compound & space group & method & atomic volume [A^3/atom] & observed \\
\hline
Ba$_2$MgSn$_6$ & P$\bar{3}$m1, no. 164 & MACE-MPA-0 (machine-learned potential) & 30.7 & - \\
Mg$_2$Hg$_8$SeS$_7$Te$_2$ & C2, no. 5 & GGA-PBEsol & 26.8 & - \\
MnGa$_{12}$ & Im$\bar{3}$, no. 204 & r²SCAN & 17.0 & - \\
Rb$_2$NiH$_4$ & I4/mmm, no. 139 & PET-OMat-S (machine-learned potential) & 20.1 & - \\
HfRhSi & Pnma, no. 62 & GGA-PBEsol & 15.4 & - \\
Nb$_3$Co & Pm$\bar{3}$n, no. 223 & BEEF-vdW & 16.4 & - \\
CsNa$_2$Bi & P$\bar{3}$m1, no. 164 & GGA-PBEsol & 38.3 & - \\
mercury selenide & Cmc2$_1$, no. 36 & Stillinger-Weber (force field) & 28.1 & HgSe (F-43m): volume = 27.98 Å³/atom (diffraction) \\
Ti$_2$CO & P4/mmm, no. 123 & MS0 & 9.9 & - \\
CoPdPt2Se6 & R-3 & r²SCAN+rVV10 & 19.9 & - \\
Sc$_8$Fe$_2$InGa$_5$ & I4/mmm, no. 139 & PET-OMat-S (machine-learned potential) & 18.5 & - \\
Ga$_8$Te$_3$Se$_5$ & Cm, no. 8 & PET-OMAD-S+D3(BJ) (machine-learned potential) & 24.7 & - \\